{"compound": "C₂Cl₆Zn", "space_group": "P2₁/c", "system": "under 2 GPa pressure", "method": "MACE-MPA-0+D3(BJ) (machine-learned potential)", "atomic volume [A^3/atom]": 22.3}
{"compound": "W₃Mo₄", "space_group": "Fmm2", "method": "MACE-MPA-0 (machine-learned potential)", "formation energy [eV/atom]": 0.00}
{"compound": "BaGa₂HfO₆", "space_group": "P4/mmm", "method": "mBJ", "hole eff. mass (directional harmonic avg.) [m₀]": 1.408}
{"compound": "CaAl2SnO6", "space_group": "P-3m1", "method": "HSE06+D3", "calculated minimum direct band gap [eV]": 2.357, "GH [GPa]": 66.28, "Young's modulus (Voigt–Reuss–Hill average) [GPa]": 176.5, "elastic constant C11 [GPa]": 229.2, "elastic constant C12 [GPa]": 107.6, "elastic constant C13 [GPa]": 170.4}
{"compound": "V₂AuAl", "space_group": "I4/mmm", "method": "HSE06", "atomic volume [A^3/atom]": 14.3}
{"compound": "Hf₃GeO", "space_group": "Cmcm", "system": "-1.2% [100] uniaxial strain", "method": "r²SCAN", "unit-cell parameter a [Å]": 3.425, "b lattice parameter [Å]": 11.04, "unit-cell parameter c [Å]": 8.432, "density [g cm⁻³]": 13.01, "⟨dNN⟩ [Å]": 2.354, "minimum distance from Ge to its nearest neighbors [Å]": 2.687}
{"compound": "Ti₄Ga₂GeC", "space_group": "P3̄m1", "method": "WC", "remark": "doubtful: it includes the strain energy of another functional's geometry", "formation energy [eV/atom]": -0.58}
{"compound": "CdPb₃Se₄", "space_group": "I4̄2m", "method": "WC", "calculated band gap [eV]": 0.74}
{"compound": "Ga₅AlB₂N₈", "space_group": "P3m1", "system": "under 3 GPa pressure", "method": "GLLB-SC", "calculated band gap [eV]": 4.13}
{"compound": "AgSi2Sb2As", "space_group": "Cc", "method": "GGA-PBEsol", "formation energy [eV/atom]": 0.17}
{"compound": "Ir₇In", "space_group": "Fm3̄m", "method": "GGA-PBEsol", "bulk elastic modulus [GPa]": 337}
{"compound": "ferrous tungstate (FeWO₄)", "space_group": "P1̄", "system": "in the CuWO₄ lattice", "method": "r²SCAN", "maximum local spin moment [μB]": 3.639, "experimental value": "FeWO4 (P2/c): ordered moment 4.75 μB (for Fe, at 30 K, by neutron diffraction, on a powder)"}
{"compound": "GeSiC", "space_group": "I4₁md", "method": "HSE12", "DOS within ~0.2 eV of EF [states/eV per atom]": 0.046}
{"compound": "BaBiCuTe₃", "space_group": "Cmcm", "method": "r²SCAN", "electron band mass [m₀]": 0.18}
{"compound": "YSb₂O₄Cl", "space_group": "P4/mmm", "method": "MGGAC", "hole eff. mass (directional harmonic avg.) [m₀]": 0.792}
{"compound": "Ti₆Cd₂C", "space_group": "Fm3̄m", "method": "r²SCAN", "formation energy [eV/atom]": -0.25}